Computed values

- PbSi5Ge5C (Cm): GFN1-xTB (tight binding) atomic volume 21.9 A^3/atom
- tetragonal rubidium potassium manganese fluoride Rb₂KMnF₆ (I4/mmm): PBE+U atomic volume 18.5 A^3/atom
- Ru2RhAgAl4 (R-3m): SevenNet-0 (machine-learned potential) atomic volume 14.1 A^3/atom
- rhombohedral barium magnesium selenide BaMgSe₂ (R3̄m): DFT-PBE atomic volume 28.4 A^3/atom
- Li2AuCl3 (P-3m1): DFT-PBEsol atomic volume 18.0 A^3/atom
- monoclinic scandium indium nitride Sc₃InN₄ (C2/m), C2/m order with 42% unlike pairs: SevenNet-0 (machine-learned potential) atomic volume 11.8 A^3/atom
- TaOs2Al (Fm-3m): DFT-PBE atomic volume 14.9 A^3/atom
- rhombohedral AsMn₂SbO₆ (R3m): DFT-PBE atomic volume 13.2 A^3/atom
- hexagonal Sn (P6₃/mmc): DFT-PBEsol atomic volume 34.8 A^3/atom [experiment: Sn (I41/amd): volume = 27.05 Å³/atom (diffraction)]
- tetragonal intermetallic CoGa₃ (P4₂/mnm), -0.5% uniaxial strain along [001]: DFT-PBE atomic volume 15.9 A^3/atom [experiment: unstrained CoGa3 (P42/mnm): volume = 15.33 Å³/atom (diffraction)]
- cubic K₂LiSbI₆ (Fm3̄m): DFT-r2SCAN atomic volume 42.0 A^3/atom
- 4H-Ge (P6₃/mmc), at 6 GPa: Tersoff (force field) atomic volume 21.1 A^3/atom [experiment: Ge (Fd-3m) at ambient pressure: volume = 22.63 Å³/atom (298 K, diffraction)]
- rhombohedral lutetium aluminum oxide LuAl₃O₆ (R3): DFT-PBEsol atomic volume 9.6 A^3/atom
- rhombohedral copper scandium gallium oxide CuScGaO₄ (R3m): DFT-PBEsol atomic volume 11.1 A^3/atom
- tetragonal strontium titanium tin oxide Sr₂TiSnO₆ (P4/mmm), at 5 GPa: MACE-MPA-0 (machine-learned potential) atomic volume 12.6 A^3/atom
- orthorhombic strontium nickel silicide Sr₂Ni₂Si₃ (Cmcm): DFT-PBE atomic volume 19.1 A^3/atom
- monoclinic Ga₄Al₂SbPAs₄ (C2), -1% biaxial strain in the (001) plane: PET-MAD-S 1.6+D3(BJ) (machine-learned potential) atomic volume 22.8 A^3/atom
- SrMg (Pm-3m): DFT-PBEsol atomic volume 35.3 A^3/atom
- WMoSe2Te2 (Pm), -1% uniaxial strain along [100]: rev-vdW-DF2 atomic volume 23.3 A^3/atom
- monoclinic Bi₃SbTe₆ (Pm), +2.4% uniaxial strain along [100]: rev-vdW-DF2 atomic volume 34.6 A^3/atom
- TlAlF4 (I4/mcm), +1.5% biaxial strain in the (110) plane: DFT-PBEsol atomic volume 14.1 A^3/atom [experiment: unstrained TlAlF4 (I4/mcm): volume = 14.11 Å³/atom (diffraction)]
- monoclinic Ca₄Fe₃B₂C₃ (C2/m): DFT-PBE atomic volume 16.9 A^3/atom
- trigonal zirconium molybdenum nitride ZrMoN₂ (P3m1): DFT-r2SCAN atomic volume 11.1 A^3/atom
- orthorhombic hafnium titanium silicide HfTiSi₂ (Pmc2₁), -3% uniaxial strain along [010]: DFT-PBEsol atomic volume 15.5 A^3/atom